Simulation summary

r²SCAN gives C4 Si2 V1 W1 (space group P3m1) an average volume per atom of 11.2 Å³/atom. LDA gives Al4 Ge1 Rh1 Sc1 (space group P4/mmm) an average volume per atom of 16.2 Å³/atom. BEEF-vdW predicts that Au (space group Cmcm) has an average volume per atom of 18.7 Å³/atom. Measurements on Au (Fm-3m) find a volume of 16.96 Å³/atom (diffraction). PET-MAD-S 1.6 (machine-learned potential) gives Nb1 Tl1 Zn2 (space group P4/mmm) an average volume per atom of 17.2 Å³/atom. MACE-MPA-0 (machine-learned potential) predicts that Ag1 In1 Te2 (space group P3m1) ((0001) in-plane biaxial strain of -1.6%) has an average volume per atom of 34.5 Å³/atom. In the lab, unstrained Ag1 In1 Te2 (I-42d) shows a volume of 33.02 Å³/atom (diffraction). PBEsol gives Al5 In1 P6 (space group C222) ((001) in-plane biaxial strain of -2.25%) an average volume per atom of 20.7 Å³/atom. r²SCAN gives Ca1 F1 O1 (space group C2/m) an average volume per atom of 13.1 Å³/atom. PBEsol predicts that Mg2ZnSe2Te (space group I-4m2) has an average volume per atom of 27.0 Å³/atom. PET-OMAD-S (machine-learned potential) predicts that Pb1 Se3 Te1 Zn3 (space group Imm2) has an average volume per atom of 26.0 Å³/atom. r²SCAN+D3(BJ)-ATM gives Cu3 Pd4 Sn2 (space group C2/m) ((100) in-plane biaxial strain of -1%) an average volume per atom of 14.7 Å³/atom. MACE-MPA-0 (machine-learned potential) gives Cl6 In2 Pb1 Zn1 (space group R3̄) an average volume per atom of 29.6 Å³/atom. r²SCAN gives Cu7Ag (space group P-6m2) (+1.5% biaxial strain in the (10-10) plane) an average volume per atom of 12.4 Å³/atom. r²SCAN+D3(BJ) predicts that beta-acetonitrile (C₂H₃N) (+3% [010] uniaxial strain) has an average volume per atom of 9.6 Å³/atom. As measured, unstrained C2H3N (Cmc21) has a volume of 10.74 Å³/atom (206 K, diffraction). TM gives Mg1 O2 (space group Pa3̄) an average volume per atom of 9.4 Å³/atom. r²SCAN predicts that Ag1 Al1 Te2 (space group I4̄2d) ((100) in-plane biaxial strain of -3%) has an average volume per atom of 29.9 Å³/atom. When unstrained Ag1 Al1 Te2 (I-42d) is measured, the volume is 29.31 Å³/atom (diffraction). PET-OMat-S (machine-learned potential) gives inverse Heusler Fe2CoSi (space group F-43m) (+3% biaxial strain in the (001) plane) an average volume per atom of 11.3 Å³/atom. HSE06 gives Cd1 Ga1 Ni4 Ti2 (space group P4/mmm) an average volume per atom of 13.2 Å³/atom. PET-OMAD-S (machine-learned potential) predicts that ordered RbO₄I₀.₅Br₀.₅ (space group I4̄m2) (at p = 10 GPa) has an average volume per atom of 15.4 Å³/atom. r²SCAN gives NaLi3PtO4 (space group P1) (Cm order with 38% unlike pairs) an average volume per atom of 11.4 Å³/atom. rev-vdW-DF2 predicts that Pt3 Se7 Te1 Ti1 (space group Cm) has an average volume per atom of 22.1 Å³/atom. r²SCAN predicts that Al4 Co1 Ir5 (space group P4/mmm) (remark: doubtful: the cell isn't fully relaxed) has an average volume per atom of 13.4 Å³/atom. r²SCAN predicts that RhCu2Al4 (space group Cmmm) (-2% biaxial strain in the (001) plane) has an average volume per atom of 13.9 Å³/atom. r²SCAN gives In3 Pu1 (space group P4/mmm) (remark: not the ground state) an average volume per atom of 25.0 Å³/atom. r²SCAN predicts that AuIn3As2Se2 (space group P-4m2) has an average volume per atom of 28.1 Å³/atom.